First-principles data

Nb5Ru3 [P4/mmm, #123]; HSE06; calculated band gap: 0.0 eV
SrSnF6 [R-3m, #166]; GLLB-SC; calculated band gap: 9.1 eV
cubic perovskite CsMgCl3 [Pm-3m, #221]; PBEsol+D3(BJ); calculated band gap: 4.3 eV; vs observed: CsMgCl3 (P63/mmc): band gap 8.5 eV
CdAlSbTe [Cm, #8]; HSE06; calculated band gap: 1.7 eV
wurtzite ZnS [P63mc, #186]; PBEsol; calculated band gap: 2.2 eV; vs observed: band gap 3.91 eV (2H, 2 K, gap at Gamma)
Mg3SnO [Pm-3m, #221], in the Mg3GeO lattice; LDA (VWN); calculated band gap: 0.0 eV
ordered Si0.5Ge0.5 [P63mc, #186], +1% (10-10) biaxial strain; LMBJ; calculated band gap: 0.9 eV; vs observed: Si0.5Ge0.5 (alloy, amorphous): optical gap 1.43 eV (film, hydrogenated a-Si,Ge:H, about 50 at.% Ge, magnetron sputtered, Tauc plot)
NbNi2Sn [Fm-3m, #225]; HISS; calculated band gap: 0.0 eV; vs observed: band gap 0 eV (a metal, no gap)